Simulation summary

| crystal | space group | system | functional | remark | result | measured |
|---|---|---|---|---|---|---|
| GaAlN2 | P3m1 | +2% uniaxial strain along [0001], other dimensions held | GW (G0W0 from PBE) | - | theoretical direct gap Eg,dir 3.886 eV | - |
| SnPtSe4 | - | two-dimensional crystal, in-plane εxx = εyy = +1% | GGA-PBEsol | - | conduction band minimum below the vacuum level 4.66 eV | - |
| Zr2Pd5Zn5 | Cm | - | PET-OMat-S (machine-learned potential) | - | enthalpy of formation -0.43 eV per atom | - |
| CsCl-type TaMo | - | (111) in-plane biaxial strain of +0.5% | SevenNet-l3i5 (machine-learned potential) | - | elastic strain energy 0.654 meV atom⁻¹; average in-plane stress (tensile positive) 1.236 GPa | - |
| BaSrPb2O6 | P4/mmm | - | LDA | - | DOS within ~0.2 eV of EF 0.375 states/eV per atom | - |
| fergusonite YNbO4 | - | +2.25% uniaxial strain parallel to [001] | GGA-PBEsol | - | first-shell Y bond distance (max.) 2.373 Å; average Poisson strain -0.637 % | - |
| HfNb2N3 | I4/mmm | (110) in-plane biaxial strain of +0.5% | GGA-PBEsol | - | volume per atom 11.0 Å3/atom | - |
| MgCd2PAs | P3m1 | - | GGA-PBEsol | - | c44 22.64 GPa | - |
| Ga2AlPAs2 | C2 | +2.25% biaxial strain in the (001) plane | GGA-PBEsol | - | electron effective mass 0.07 mₑ | - |
| β-FeB | - | (001) biaxial strain, ε∥ = -2.25%, ε⊥ = 0 | GGA-PBE | - | magnetic moment 0.57 μB per atom | unstrained FeB (beta-FeB type, Pnma): saturation moment per atom = 0.55 μB (4 K, magnetometry) |
| GaBAsSb | P3m1 | - | GGA-PBEsol | - | volume per atom 19.5 Å3/atom | - |
| Ba2FeNbO6 | P4/mmm | P4/mmm ordered phase, 33% dissimilar pairs | LDA+U | not the ground state | DOS within ~0.4 eV of EF 0.054 states/eV per atom; spin polarisation in the vicinity of the Fermi level 13.90 %; maximum local spin moment 4.135 μB | - |
| WHfSi2O8 | Imm2 | - | GGA-PBEsol | - | volume per atom 9.8 Å3/atom | - |
| LiBPbO4 | I-4 | - | mBJ | - | electron effective mass 0.86 mₑ | - |
| LaLuNi2O6 | Imm2 | spins alternating (110) planes | GGA-PBEsol | - | volume per atom 10.6 Å3/atom | - |
| B2 RuAl | Pm-3m | - | GGA-PBE | - | volume per atom 13.6 Å3/atom | volume = 13.39 Å³/atom (diffraction) |
| BP | P-6m2 | started as P-6m2 | PBE+D3(BJ) | - | energy relative to wurtzite 470.9 meV atom⁻¹ | - |
| TaVRe2 | P2/m | - | PET-MAD-S 1.6 (machine-learned potential) | - | volume per atom 15.1 Å3/atom | - |
| PbZrO3 | P4mm | +1.2% biaxial strain in the (100) plane | GGA-PBEsol | - | theoretical direct gap Eg,dir 2.601 eV | - |
| MnZnTe2 | P-3m1 | - | HSE | not the ground state | maximum local spin moment 4.407 μB | - |
| HgZnSSe | R3m | - | SCAN | doubtful: it includes the strain energy of another functional's geometry | enthalpy of formation -0.46 eV per atom | - |
| PtGe | P213 | - | SCAN | - | theoretical energy gap 0.00 eV | PtGe (phase not stated): band gap = 0 eV (a metal, no gap) |
| Li4BaMgSi2 | Pmm2 | (100) biaxial strain, ε∥ = -3.6%, ε⊥ = 0 | LDA | doubtful: the average over energy may be far from the value at the Fermi level itself, and can even change the other way | DOS within ~0.2 eV of EF 0.178 states/eV per atom | - |
| AuI | P42/ncm | (001) in-plane biaxial strain of +1.5% | LDA | - | volume per atom 30.0 Å3/atom | unstrained AuI (P42/ncm): volume = 32.48 Å³/atom (diffraction) |